When ordered MgSe0.5S0.5 (space group R-3m, rhombohedral) is calculated with r2SCAN meta-GGA, the theoretical density is 3.50 g/cm3, the ΔE vs. competing phases is 20 meV per atom and the cohesive energy of the solid is 3.78 eV per atom.
When Mo3OsPt2 (space group P21/m) is calculated with r2SCAN meta-GGA, the cell volume per atom is 15.0 Å3/atom.
We ran r2SCAN meta-GGA on Sc2ZrC (space group R-3m, rhombohedral) and found that its magnetic moment per atom is 0.00 Bohr magnetons per atom.
When the (111) surface of Pt4Si (space group P4/nmm) is calculated with r2SCAN meta-GGA, the work function is 5.22 eV.
We ran r2SCAN+rVV10 on Na2Ca9Sn3O4 (space group Cmmm, orthorhombic) and found that its cell volume per atom is 21.3 Å3/atom.
When Mg11RuW12O48 (space group P2) is calculated with r2SCANh, the magnetic moment per atom is 0.00 Bohr magnetons per atom.
We ran r2SCAN meta-GGA on KZr2S3 (space group P-3m1) and found that its cell volume per atom is 21.1 Å3/atom.
When LiHf2N3 (space group P-3m1, trigonal) is calculated with r2SCAN meta-GGA, the theoretical density is 9.73 g/cm3, the ΔE vs. competing phases is 56 meV per atom and the cohesive energy of the solid is 6.50 eV per atom.
We ran HSE06 hybrid DFT on Nb2Se9 (space group P-1, triclinic) and found that its calculated energy band gap is 1.48 eV.
We ran BEEF-vdW on an interstitial H atom (H_i) in Tb6Mg23 (space group Fm-3m, cubic) (remark: 4f moments left out) and found that its H binding energy (one added atom) is 0.65 eV, its effective volume of one added hydrogen atom is 1.4 Å³ and its total magnetic moment of the cell with one extra H atom relative to the pristine cell is 0.00 μ_B.
When TlTaO3 (space group Fd-3m, cubic) is calculated with HSE06 hybrid DFT, the cell volume per atom is 15.2 Å3/atom.
When SnGeO4 (space group Pbcn) (gap: HSE06, wavelength: 589, thickness: 500) is calculated with r2SCAN with independent particles and HSE06's gap, at long wavelengths, the index of refraction n(λ → ∞) at the independent-particle level is 1.94 and the long-wavelength birefringence in the independent-particle approximation is 0.043.
When the (010) face of ordered CsGa0.5Al0.5Te2 (space group C2, monoclinic) is calculated with band alignment in G0W0 (on r2SCAN's bands) (remark: about 0.4 eV less on a face of like energy), the E_vac − E_VBM at the G0W0 level is 5.56 eV and the G0W0 electron affinity of the most stable surface is 2.45 eV.
We ran HSE06 hybrid DFT on Cs2PtI6 (space group Fm-3m) and found that its calculated minimum direct band gap is 1.36 eV. Experimentally, it has an optical gap of 1.3 eV (powder, UV-vis-NIR with integrating sphere).
We ran r2SCAN meta-GGA on Gd6CrO12 (space group R-3, rhombohedral) (remark: the magnetic order is undecided) and found that its largest local moment is 6.82 μ_B, its volume magnetization μ0M is 0.00 T and its min(E_non-FM) − EFM is -3 meV per magnetic atom.
We ran r2SCAN+rVV10 on LiVSi2N4 (space group P63/mmc, hexagonal) and found that its elastic shear modulus is 122 GPa and its E-modulus is 300 GPa.
We ran r2SCAN+rVV10 on diselenium pentoxide (space group P21/c, monoclinic) and found that its magnetic moment per atom is 0.00 Bohr magnetons per atom.
We ran r2SCAN meta-GGA on Al8Si (space group I4/mmm, tetragonal) and found that its magnetic moment per atom is 0.00 Bohr magnetons per atom.
We ran r2SCAN meta-GGA on Li24Hf12AsN23 (space group P31m, trigonal) and found that its magnetic moment per atom is 0.00 Bohr magnetons per atom.
We ran r2SCAN meta-GGA on Ti2FeCo3GaGe (space group Cmme, orthorhombic) and found that its largest local moment is 1.45 μ_B, its volume magnetization μ0M is 0.00 T and its Fermi-level spin polarization magnitude is 0.00 %.
We ran r2SCAN meta-GGA on the (001) face of Pd6B (space group Pmn21, orthorhombic) (remark: on the B side of (001), C next to Pd, O to B) and found that its r2SCAN activation energy for CO2 dissociation from the gas phase is 0.38 eV.
We ran r2SCAN meta-GGA on LiMg5Ti12O30 (space group Amm2) (remark: the magnetic order is undecided) and found that its largest local moment is 0.20 μ_B, its volume magnetization μ0M is 0.02 T and its min(E_non-FM) − EFM is 0.0 meV per magnetic atom.
When KSiTe2 (space group I-42m, tetragonal) is calculated with r2SCAN+rVV10, the theoretical density is 3.23 g/cm3 and the cohesive energy of the solid is 3.23 eV per atom.
We ran r2SCAN meta-GGA on HfW8Al (space group C2/m) and found that its cell volume per atom is 16.2 Å3/atom.